* MoPt₃ (space group P6₃/mmc, No. 194): MACE-MPA-0 (machine-learned potential) formation energy -0.26 eV per atom
* TaV₂ Laves phase (space group Fd-3m, No. 227), -3% [110] uniaxial strain: PET-OMat-S (machine-learned potential) (remark: without LO-TO splitting) highest zone-center phonon frequency 358 cm⁻¹
* HfSnO₄ (space group C2/c, No. 15): r2SCAN meta-GGA mean distance from Hf to its 8 nearest neighbours 2.223 Å
* NbIr₅Al₄ (space group P4/mmm, No. 123): r2SCAN meta-GGA density of states within about 0.2 eV of the Fermi level 0.193 states/eV per atom
* Mg₂Zn₂Se₃S (space group C2, No. 5): DD-RSH-CAM calculated band gap 3.85 eV
* Ag₃PSe₄ (space group P-43m, No. 215): BLYP density of states within about 0.2 eV of the Fermi level 0.211 states/eV per atom
* wolframite-type MgMoO4 (space group P2/c): r2SCAN meta-GGA lowest optical phonon at the zone centre (negative if imaginary) 110.0 cm⁻¹
* ordered Ga₀.₂Al₀.₈P (space group I-4, No. 82), (110) biaxial strain, ε = +0.5%: HSE06 hybrid DFT calculated band gap 2.24 eV
* 1T-TiTe2 (space group P-3m1), +1% uniaxial strain along [1-100]: rVV10 volume 28.1 Å³ per atom [experiment: unstrained TiTe2 (P-3m1): volume 26.76 Å³/atom (diffraction)]
* InSb, at a pressure of 3 GPa: DFT (PBEsol) mean lattice thermal conductivity at 300 K 11.52 W/(m K), mean lattice thermal conductivity at 300 K with a single isotope of each element 11.60 W/(m K) [experiment: InSb (F-43m): thermal conductivity 18 W/(m K) (1e+17 carriers per cm³, 273 K, n-type)]
* TaB2 (space group R-3m): RPA@r2SCAN formation energy -0.33 eV per atom [experiment: TaB2 (hexagonal, P6/mmm): formation enthalpy -209.3 kJ/mol, or -0.7231 eV/atom]
* ZnPb₃Te₄ (space group R3m, No. 160): optPBE-vdW formation energy -0.27 eV per atom
* LaCd (space group Cmcm, No. 63): r2SCAN meta-GGA volume 30.2 Å³ per atom [experiment: LaCd (Pm-3m): volume 29.66 Å³/atom (diffraction)]
* MgMoN₂ (space group P6₃/mmc, No. 194): SevenNet-0 (machine-learned potential) lowest optical phonon at the zone centre (negative if imaginary) 86.31 cm⁻¹
* CsKAg₂O₄ (space group C2, No. 5): DFT (PBEsol) formation energy -0.71 eV per atom
* La2Br4ICl (space group Amm2): DFT (PBEsol) formation energy -2.15 eV per atom
* Sn4AsSbBr2 (space group P2/m): r2SCAN meta-GGA (remark: doubtful: differences from other cells or methods may come from unequal k-meshes, smearings or other settings; without LO-TO splitting) highest zone-center phonon frequency 145 cm⁻¹
* BVO₄ (space group I4₁/amd, No. 141): r2SCAN meta-GGA (remark: without LO-TO splitting) highest zone-center phonon frequency 1016 cm⁻¹
* V4Pt (space group C2/m): r2SCAN meta-GGA lowest optical phonon at the zone centre (negative if imaginary) 104.7 cm⁻¹
* KNaZn₂Sb₂ (space group P-3m1, No. 164): DFT (PBEsol) (remark: doubtful) static dielectric constant 20.0
* ordered Rb₀.₅K₁.₅O (space group P-4m2, No. 115): r2SCAN meta-GGA mean electron effective mass 0.40 electron masses
* In₃Ga₃N₄As₂ (space group P3m1, No. 156): r2SCAN meta-GGA lowest optical phonon at the zone centre (negative if imaginary) 26.87 cm⁻¹
* SrNi₄O₈ (space group R-3m, No. 166): r2SCAN+rVV10 density of states within about 0.4 eV of the Fermi level 0.364 states/eV per atom, spin polarisation near the Fermi level 12.75 %, largest spin moment on one atom 1.647 μB
* AuInS₂ (space group P-4m2, No. 115): r2SCAN+SOC formation energy -0.39 eV per atom